Computed values

Within LDA, beta-TaNO (-0.75% [100] uniaxial strain) is found to have a lattice constant a of 4.891 Å, a lattice constant b of 5.015 Å, a lattice constant c of 5.156 Å, a density of 11.24 g/cm³, a mean distance to the nearest neighbour of 2.012 Å and a shortest distance from O to its first shell of neighbours of 1.998 Å. Measurements on TaNO (baddeleyite (monoclinic), P21/c) find a = 4.967, b = 5.035, c = 5.183 Å (300 K, powder XRD, on the paper's own axes).

TaNbCN (P4/mmm) was studied in r2SCAN, where its lattice constant a equals 3.137 Å, its lattice constant c equals 4.448 Å, its density equals 11.38 g/cm³, its mean distance to the nearest neighbour equals 2.218 Å, its shortest distance from Nb to its first shell of neighbours equals 2.218 Å and its longest distance from Nb to its first shell of neighbours equals 2.224 Å.

NbZrHf$_2$O$_8$ (Pmm2) ((010) plane strained biaxially by +1.2%) was studied in LDA, where its lattice constant a equals 3.569 Å, its lattice constant b equals 3.495 Å, its lattice constant c equals 10.20 Å, its density equals 8.737 g/cm³, its mean distance to the nearest neighbour equals 2.040 Å and its shortest distance from Hf to its first shell of neighbours equals 2.041 Å.

Within PBE, AlB$_3$N$_4$ (P3m1) ((11$\bar{2}$0) plane strained biaxially by +2%) is found to have a lattice constant a of 2.742 Å, a lattice constant c of 9.156 Å, a density of 3.259 g/cm³, a mean distance to the nearest neighbour of 1.611 Å, a shortest distance from N to its first shell of neighbours of 1.552 Å and a longest distance from N to its first shell of neighbours of 1.696 Å.

GdNaCl$_4$ (P$\bar{1}$) was studied in PBE+U, where its lattice constant a equals 6.817 Å, its lattice constant b equals 6.864 Å and its lattice constant c equals 7.108 Å.

Within PBE, calcite-type VBO$_3$ ((0001) plane strained biaxially by +0.5%) is found to have a lattice constant a of 4.661 Å, a lattice constant c of 14.59 Å, a density of 3.983 g/cm³, a mean distance to the nearest neighbour of 1.520 Å, a shortest distance from B to its first shell of neighbours of 1.389 Å and a longest distance from B to its first shell of neighbours of 1.389 Å. Measurements on unstrained VBO3 (R-3c) find a = 4.573, c = 14.32 Å (diffraction).

VNb$_2$CsO$_8$ (P$\bar{3}$) was studied in PBE+U, where its lattice constant a equals 5.716 Å and its lattice constant c equals 8.509 Å.

MoW$_2$Si$_6$ (C222) (4 GPa) was studied in PBEsol, where its lattice constant a equals 4.550 Å, its lattice constant b equals 7.888 Å, its lattice constant c equals 6.559 Å, its density equals 8.920 g/cm³, its mean distance to the nearest neighbour equals 2.542 Å and its shortest distance from Mo to its first shell of neighbours equals 2.550 Å.

orthorhombic tridymite (SiO2) (C2221) (-0.75% uniaxial strain along [100]) was studied in PBE, where its lattice constant a equals 4.989 Å, its lattice constant b equals 8.914 Å, its lattice constant c equals 8.373 Å, its density equals 2.143 g/cm³, its mean distance to the nearest neighbour equals 1.631 Å and its shortest distance from Si to its first shell of neighbours equals 1.625 Å. Experiment gives SiO2 (C2221) a = 5.034, b = 8.755, c = 8.212 Å (diffraction, on the paper's own axes). Experiment gives unstrained SiO2 (α-tridymite, C2221) a density of 2.26 g/cm³.

SrAl2TiO6 (I-42m) was studied in r2SCAN, where its lattice constant a equals 5.204 Å, its lattice constant c equals 7.301 Å, its density equals 4.794 g/cm³ and its mean distance to the nearest neighbour equals 1.956 Å.

Within PBEsol, VNaO$_2$ (R$\bar{3}$m) (remark: not the ground state) is found to have a lattice constant a of 2.956 Å, a lattice constant c of 16.18 Å, a density of 4.310 g/cm³, a mean distance to the nearest neighbour of 2.107 Å, a shortest distance from Na to its first shell of neighbours of 2.338 Å and a longest distance from Na to its first shell of neighbours of 2.338 Å. Experimentally, it has a = 3.01, c = 16.07 Å (α-NaFeO2 type, approximate, recalculated lattice parameters).

PtAgCuAl (Pmmm) (+0.5% uniaxial strain along [010]) was studied in r2SCAN, where its lattice constant a equals 3.546 Å, its lattice constant b equals 3.907 Å, its lattice constant c equals 4.160 Å, its density equals 11.34 g/cm³, its mean distance to the nearest neighbour equals 2.638 Å and its shortest distance from Cu to its first shell of neighbours equals 2.638 Å.